formula  space group  system  method  volume [Å³ per atom]  experiment
Ba5Ge3  P4/ncc  -  DFT (PBEsol)  36.1  volume = 37.54 Å³/atom (298 K, diffraction)
triclinic H10 Mg1 Rb2 Si2 Zn2  P$\bar{1}$  -  r2SCAN meta-GGA  17.7  -
monoclinic Be1 Cd2 S4 Zn1  Pc  -  r2SCAN meta-GGA  20.6  -
trigonal Ag2 Hf2 N1  P$\bar{3}$m1  -  r2SCAN meta-GGA  16.6  -
Zr2Fe  I4/mcm  no spin  r2SCAN meta-GGA  18.6  Zr2Fe (I4/mcm): volume = 19.01 Å³/atom (diffraction)
monoclinic Cd5 O6 Zn1  C2/m  -  HSE06 hybrid DFT  12.5  -
trigonal Cl3 Sb1 Y1  P$\bar{3}$  -  r2SCAN+rVV10  31.8  -
Ni3GaB2  C2/m  -  r2SCAN meta-GGA  9.3  -